HfV2 [No. 139] by r2SCAN+SOC → volume 16.2 Å³ per atom [experiment: HfV2 (Fd-3m): volume 16.87 Å³/atom (diffraction)]
Ga2SSe2 [No. 44] by r2SCAN+D4 → volume 23.7 Å³ per atom
CsZnGaF6 [No. 149] by r2SCAN (remark: doubtful) → hole mass (harmonic mean over directions) 5.796 m_e
CsTe [No. 55] by PET-OMAD-S (machine-learned potential) (remark: without LO-TO splitting) → highest zone-center phonon frequency 169 cm⁻¹
Zr4CN3 [R-3m] by PET-MAD-S 1.6 (machine-learned potential) (remark: without LO-TO splitting) → highest zone-center phonon frequency 560 cm⁻¹
Ag3NiCu2Sn2 [No. 38] by HSE06 → calculated band gap 0.00 eV
NO2 (nitrogen(IV) oxide) [No. 2], 2 GPa by r2SCAN+D3(BJ) → lowest optical phonon at the zone centre (negative if imaginary) 103.0 cm⁻¹
Zr3NbAl2C2 [P3m1] by PBEsol (remark: without LO-TO splitting) → highest zone-center phonon frequency 600 cm⁻¹
K2MgGeSe2S2 [C2] by vdW-DF2 (remark: doubtful) → hole mass (harmonic mean over directions) 1.493 m_e
RuPd2NiGe2 [No. 115] by HSE06 (remark: without LO-TO splitting) → highest zone-center phonon frequency 285 cm⁻¹
ScGaAlN3 [No. 156] by HSE06 → calculated band gap 2.53 eV
CoPdNi4 [No. 65], ε_biax = +2.25% in the (001) plane by PBEsol → volume 11.4 Å³ per atom
YbNi2Si2 [No. 139] by OFR2 → density of states within about 0.2 eV of the Fermi level 0.586 states/eV per atom
AgHg2InSe4 [No. 121], ε_biax = -3% in the (001) plane by r2SCAN+D3(BJ) → volume 27.9 Å³ per atom
Ag8CuNi [No. 65], (001) plane strained biaxially by +3%, remaining dimensions unchanged by PBEsol → lowest optical phonon at the zone centre (negative if imaginary) 57.04 cm⁻¹
Zr3SnO8 [P-43m] by LDA → formation energy -3.37 eV per atom
GdY3O4F4 [Cm] by PBEsol → density 5.973 g/cm³, mean distance to the nearest neighbour 2.306 Å, lattice constant a 12.79 Å, lattice constant b 3.790 Å, lattice constant c 6.564 Å, β of the conventional cell 99.83 °
half-Heusler ZrRuTe, uniaxial strain ε = +1.6% along [111] by LDA → volume 20.1 Å³ per atom
CV2 [No. 164], +3.6% [0001]/[1-100] shear strain by PBEsol → lowest optical phonon at the zone centre (negative if imaginary) 213.1 cm⁻¹
ordered Ga0.5Al1.5NSb [No. 156] by HISS+SOC → calculated band gap 0.00 eV
L12 Fe3Pt by HSE06 (remark: without LO-TO splitting) → highest zone-center phonon frequency 254 cm⁻¹
Cs2TiBr5I [No. 107] by r2SCANh+SOC → volume 36.8 Å³ per atom
Cr2InB2 [Cmmm] by r2SCAN → density of states within about 0.4 eV of the Fermi level 0.707 states/eV per atom, highest zone-centre vibration of the computed cell 898.9 cm⁻¹
ScGe2NbO8 [I-4m2] by PET-OMat-S (machine-learned potential) → volume 11.6 Å³ per atom
MnFeZn2 [No. 225] by HSE06 → volume 14.3 Å³ per atom
NbSeS [No. 6] by r2SCAN+D3(BJ)-ATM (remark: doubtful: the cell and its end members may not have kept one structure) → energy of mixing from NbSe2 and NbS2 in the R3m structure -2.853 meV/atom
LiAg2Al3O6 [No. 12], using the LiAg2Ga3O6 cell parameters by r2SCAN → mean distance to the nearest neighbour 1.984 Å, mean distance from the Al site to its 6 nearest neighbours 1.970 Å
HfGe [No. 225] by r2SCAN+SOC → density of states within about 0.2 eV of the Fermi level 0.212 states/eV per atom, mean Fermi velocity 4.774 10⁵ m/s, Drude plasma energy (mean over directions) 2.546 eV, resistivity times mean free path, ρλ (mean over directions) 40.96 10⁻¹⁶ Ω m²
GeRu2O6 [No. 162] by GAM → formation energy -0.78 eV per atom
CdInPS [R3m] by HSE06 → calculated band gap 1.38 eV
chalcopyrite ZnGeP2 [I-42d] by HSE06 → volume 20.1 Å³ per atom [experiment: volume 20.05 Å³/atom (diffraction)]
Mn2P (dimanganese phosphide) [No. 129], using the Mn2As cell parameters by optB88-vdW+SOC → net magnetic moment 1.89 μB per atom